Computed values

With DFT-r2SCAN, we obtain for blue gold (AuIn2) (+3% biaxial strain in the (111) plane, other dimensions held) a theoretical band gap E_g of 0.0 eV. When unstrained AuIn2 (Fm-3m) is measured, the band gap is 0 eV (a metal, no gap).

With MACE-MPA-0 (machine-learned potential), we obtain for HfMoN (P3m1) a mean atomic volume of 13 Å3/atom.

Calculations on Cs4ClF3 (Pm-3m) with DFT-r2SCAN (remark: doubtful: it includes the strain energy of another functional's geometry) yield a ΔH_f of -2.6 eV atom⁻¹.

Calculations on rock-salt TiN (Fm-3m) (-1% uniaxial strain along [111]) with SevenNet-l3i5 (machine-learned potential) yield a strain energy per atom of 0.984 meV/atom and a uniaxial stress (tension positive) of -3.254 GPa.

Calculations on gold (+2% biaxial strain in the (001) plane, other dimensions held) with DFT-PBEsol yield a density of states within about 0.2 eV of the Fermi energy of 0.292 states/eV per atom, an average Fermi velocity of 13.20 10⁵ m/s, a Drude ħω_p (rms average over x, y and z) of 8.731 eV, a ħω_p,ab of 8.733 eV, an unscreened plasma frequency along c of 8.727 eV and a ρ_0λ averaged over transport directions of 8.602 10⁻¹⁶ Ω m². In the lab, unstrained Au (Fm-3m) shows a plasma energy of 8.7 eV, a plasma energy of 8.6 eV (Drude fit to optical data) and a plasma energy of 9.03 eV (Drude fit by eye to infrared optical constants).

Calculations on YPt2Sn (Fm-3m) with DFT (LDA) yield a density of states within about 0.2 eV of the Fermi energy of 0.495 states/eV per atom and an average Fermi velocity of 7.276 10⁵ m/s.

With DFT-PBEsol, we obtain for SbAlP2 (P3m1) (remark: without LO-TO splitting) a highest Γ-point phonon frequency of 475 cm⁻¹.

Calculations on ScGaPAs (R3m) with DFT (LDA) (remark: without LO-TO splitting) yield a highest Γ-point phonon frequency of 341 cm⁻¹.